trigonal C<sub>4</sub>PdRb<sub>2</sub> in P-3m1, #164
functional: r2SCAN+rVV10
heat of formation: 0.23 eV per atom

USb in R-3m
functional: DFT-PBE
atomic volume: 29.6 Å³ per atom
observed: USb (Fm-3m): volume 29.85 Å³/atom (diffraction)